Calculated properties

B3LYP gives ilmenite-type zinc metastannate (space group R-3) a computed energy gap of 3.59 eV. In the lab, it shows a band gap of 3.7 eV (powder, optical absorption).
HSE12s gives Rh5InAl4 (space group P4/mmm) a computed energy gap of 0.00 eV.
HSE06+D3(BJ) gives nitrosyl bromide (space group Pnma) a computed energy gap of 2.30 eV.
PBEsol predicts that Sc8Au6InGa (space group C2/m) has a computed energy gap of 0.00 eV.